cubic BAs, +3% (001) biaxial strain by GFN1-xTB (tight binding) → theoretical electronic band gap 0.84 eV [experiment: unstrained BAs (zincblende, F-43m): band gap = 1.82 eV]
HfNbN (hafnium niobium nitride) (space group No. 156) by GGA-PBEsol → theoretical electronic band gap 0.00 eV
ordered YSb₀.₅P₀.₅ (space group No. 123) by DFT-LDA → theoretical electronic band gap 0.00 eV
AlP (aluminum phosphide) (space group No. 216), at the lattice parameters of AlAs by GW (G0W0 from PBE) → theoretical electronic band gap 2.45 eV [experiment: unstrained AlP (F-43m): band gap = 2.45 eV (300 K)]
MgZnO2 (space group P4/mmm), +0.8% biaxial strain in the (110) plane by HSE06 hybrid DFT → theoretical electronic band gap 3.39 eV [experiment: MgZnO2 (alloy, P63mc): band gap = 4.5 eV (film)]
ZnTe (zinc telluride), at 2 GPa by GGA-PBEsol → theoretical electronic band gap 1.41 eV [experiment: ZnTe (sphalerite, F-43m) at ambient pressure: band gap = 2.2 eV]
CsBiSe2 (space group R-3m) by DFT-LDA → theoretical electronic band gap 0.96 eV
B₃P₂N (space group No. 44) by HSE06@PBE → theoretical electronic band gap 1.47 eV